r²SCAN run on full-Heusler LiIrGa₂, at 12 GPa finished: near-Fermi-level density of states (DOS, window half-width ≈ 0.2 eV) = 0.322 states/eV per atom, mean Fermi speed = 9.220 10⁵ m/s
GGA-PBE run on hcp thallium finished: near-Fermi-level density of states (DOS, window half-width ≈ 0.2 eV) = 0.442 states/eV per atom, mean Fermi speed = 10.73 10⁵ m/s
GGA-PBEsol run on α-gallium, under +5.4% shear between [010] and [001] finished: near-Fermi-level density of states (DOS, window half-width ≈ 0.2 eV) = 0.218 states/eV per atom, mean Fermi speed = 7.817 10⁵ m/s, direction-averaged ωp = 6.066 eV, orientation-averaged ρλ product = 16.14 10⁻¹⁶ Ω m², strain energy Es = 6.907 meV atom⁻¹, shear stress σs = 2.134 GPa
GGA-PBE run on intermetallic TaWMo₂ (Fm3̄m, #225) finished: near-Fermi-level density of states (DOS, window half-width ≈ 0.2 eV) = 0.464 states/eV per atom, mean Fermi speed = 7.175 10⁵ m/s
GGA-PBE run on fcc Ir (Fm-3m), +1.5% biaxial strain in the (001) plane finished: near-Fermi-level density of states (DOS, window half-width ≈ 0.2 eV) = 0.981 states/eV per atom, mean Fermi speed = 7.474 10⁵ m/s, direction-averaged ωp = 10.35 eV, ωp (basal plane) = 10.41 eV, ωp ∥ c = 10.22 eV, orientation-averaged ρλ product = 3.749 10⁻¹⁶ Ω m²; vs experiment: Ir (Fm-3m): product of resistivity and mean free path = 3.8 10⁻¹⁶ Ω m² (film, 295 K, by Fuchs' model, Fuchs-Sondheimer fit of resistivity against thickness)
GGA-PBEsol run on intermetallic LiAg (Pm3̄m, #221), at the lattice parameters of ScAg finished: near-Fermi-level density of states (DOS, window half-width ≈ 0.2 eV) = 0.304 states/eV per atom
r²SCAN+rVV10 run on perovskite Ti₃AlC, -0.75% (001) biaxial strain finished: near-Fermi-level density of states (DOS, window half-width ≈ 0.2 eV) = 0.550 states/eV per atom, strain energy Es = 1.996 meV atom⁻¹, avg. in-plane stress (+ = tension) = -3.007 GPa
GGA-PBEsol run on tungsten molybdenum silicide WMoSi (R3m, #160) finished: near-Fermi-level density of states (DOS, window half-width ≈ 0.2 eV) = 1.046 states/eV per atom, mean Fermi speed = 3.852 10⁵ m/s, direction-averaged ωp = 5.861 eV, ωp (basal plane) = 5.932 eV, ωp ∥ c = 5.714 eV, orientation-averaged ρλ product = 6.399 10⁻¹⁶ Ω m²
LDA run on intermetallic TiRhIrAl (P4mm, #99) finished: near-Fermi-level density of states (DOS, window half-width ≈ 0.2 eV) = 0.793 states/eV per atom, mean Fermi speed = 3.055 10⁵ m/s
r²SCAN run on AlB2-type molybdenum diboride finished: near-Fermi-level density of states (DOS, window half-width ≈ 0.2 eV) = 0.477 states/eV per atom, mean Fermi speed = 6.699 10⁵ m/s, direction-averaged ωp = 8.382 eV, ωp (basal plane) = 8.019 eV, ωp ∥ c = 9.064 eV, orientation-averaged ρλ product = 5.216 10⁻¹⁶ Ω m²
PBEsol+SOC run on bcc rubidium finished: near-Fermi-level density of states (DOS, window half-width ≈ 0.2 eV) = 0.890 states/eV per atom, mean Fermi speed = 7.289 10⁵ m/s
LDA run on intermetallic LaIn₃ (Pm3̄m, #221), under uniaxial strain of +3% in the [110] direction finished: near-Fermi-level density of states (DOS, window half-width ≈ 0.2 eV) = 0.495 states/eV per atom
r²SCAN+D3(BJ) run on InBSbP (P3m1, #156) finished: near-Fermi-level density of states (DOS, window half-width ≈ 0.2 eV) = 0.297 states/eV per atom, mean Fermi speed = 7.706 10⁵ m/s
PW91 run on LaIrSi3 (I4mm), -2% biaxial strain in the (001) plane finished: near-Fermi-level density of states (DOS, window half-width ≈ 0.2 eV) = 0.310 states/eV per atom, strain energy Es = 10.08 meV atom⁻¹, avg. in-plane stress (+ = tension) = -4.583 GPa
GGA-PBE run on tin silicide SnSi₃ (P3m1, #156), at the lattice parameters of GeSi₃ finished: near-Fermi-level density of states (DOS, window half-width ≈ 0.2 eV) = 0.117 states/eV per atom
GGA-PBEsol run on tungsten titanium carbide WTiC (Cmmm, #65) finished: near-Fermi-level density of states (DOS, window half-width ≈ 0.2 eV) = 0.508 states/eV per atom, direction-averaged ωp = 4.553 eV, orientation-averaged ρλ product = 10.95 10⁻¹⁶ Ω m²